First-principles data

[MEAM (force field)] FePt5 (space group P-62m, No. 189), (10-10) face, 16.5 Å thick film: surface energy γ = 2.35 J m⁻²
[hybrid DFT (HSE06)] CaMgHg2As2 (space group P1, No. 1): V/N = 24.9 Å3/atom
[hybrid DFT (HSE06)] Sc4IrNiCu2 (space group R-3m), neutral Sc-on-Cu antisite, 32-atom cell: electronic DOS in a window of about ±0.4 eV centered on the Fermi energy = 0.532 states/eV per atom
[HISS] HfCo6Zn5, (010) film, about 12 Å thick ({110} on the underlying cubic axes), with Li for the outermost Zn: electronic DOS in a window of about ±0.2 eV centered on the Fermi energy = 0.298 states/eV per atom, spin polarization around the Fermi energy = 2.17 %, maximum local spin moment = 1.905 Bohr magnetons
[rev-vdW-DF2] Zr6RuBi2 (space group P31m, No. 157), tantalum substitutional on zirconium (TaZr) (13-fold site), 1 of 18 replaced: electronic DOS in a window of about ±0.4 eV centered on the Fermi energy = 0.918 states/eV per atom
[DFT (PBEsol)] Ti2InGa (space group P4/mmm, No. 123), neutral vacancy on the titanium sublattice (VTi), 32 atoms/cell: electronic DOS in a window of about ±0.4 eV centered on the Fermi energy = 0.783 states/eV per atom
[DFT (PBEsol)] NbNi14Zn (space group P4/mmm, No. 123), cobalt substitutional on nickel (CoNi) (site 4 of 5), 1 of 28 replaced: electronic DOS in a window of about ±0.4 eV centered on the Fermi energy = 1.345 states/eV per atom, spin polarization around the Fermi energy = -42.88 %, total magnetization of the cell = 11.3 Bohr magnetons, maximum local spin moment = 1.042 Bohr magnetons
[DFT (PBEsol)] WPd5Pt3 (space group Imm2): electronic DOS in a window of about ±0.4 eV centered on the Fermi energy = 0.827 states/eV per atom, alloy formation enthalpy from the I4/mmm parent compounds WPt8 and WPd8 = -25.81 meV per atom
[HISS] InGaF6 (space group R-3), (11-20) surface, 10.3 Å film: calculated lowest direct bandgap = 6.837 eV
[BEEF-vdW] PtAu2Zn (space group I-4m2), Ag substituting for Pt, 1 in 8: electronic DOS in a window of about ±0.4 eV centered on the Fermi energy = 0.257 states/eV per atom
[DFT (PBEsol)] Ca2PtZn3Ga4 (space group P-4m2) (remark: doubtful): electronic DOS in a window of about ±0.4 eV centered on the Fermi energy = 0.391 states/eV per atom
[r²SCAN+D3(BJ)] Bi3Te2S (space group P-3m1, No. 164), zinc substitutional on bismuth (ZnBi) (next to 3 Bi), 16.7% Zn substitution: unit-cell parameter a = 4.220 Å, unit-cell parameter c = 23.56 Å, mean distance between the dopant and its 3 nearest neighbours = 2.758 Å, volume change per atom = -5.932 %
[MACE-MPA-0 (machine-learned potential)] LaCu2GeSi (space group I4mm, No. 107), indium substitutional on silicon (InSi), 1 of 5 replaced: energy of substitution = 0.95 eV
[DFT (PBEsol)] LaYO2, (11-20) film, about 13 Å thick (on the ordered crystal's own axes), with Sc for the outermost La: electron work function = 2.65 eV
[DFT (PBEsol)] LaAl3O6 (space group C2/c): enthalpy of formation = -3.11 eV per atom
[HISS] Ca2Cu3O5 (space group Cmmm), (100) surface, 5.8 Å film: electron work function = 4.56 eV
[DFT (r2SCAN)] orthorhombic silver gallium selenide: hole effective mass mh* harmonically averaged over directions = 0.279 m_e
[rVV10] Zr2AuAl2 (space group P4/mbm, No. 127), (100) face, 19.7 Å thick film: electron work function = 3.94 eV
[DFT (r2SCAN)] KCoCl3 (space group P63/mmc): net magnetic moment μ = 0.60 μB/atom
[DFT (r2SCAN)] Zr2CoGe (space group P21/m, No. 11), (100) face, 10.1 Å thick film: surface energy γ = 1.45 J m⁻²
[DFT-LDA] thortveitite-type manganese pyroarsenate (remark: not the ground state): V/N = 12.1 Å3/atom [expt.: volume = 12.57 Å³/atom (295 K, diffraction)]
[DFT (PBEsol)] TaW5 (space group C2/m, No. 12): lowest ω_opt(Γ) (< 0 if imaginary) = 135.8 cm⁻¹
[DFT (r2SCAN)] magnesium boron nitride (Mg3BN3) (space group P63/m, No. 176), (0001) face, 4.5 Å thick film: surface energy γ = 0.78 J m⁻²
[BEEF-vdW] Al3N2P (space group I-4m2, No. 119), selenium substitutional on phosphorus (SeP), 1 of 9 replaced: energy of substitution = 0.45 eV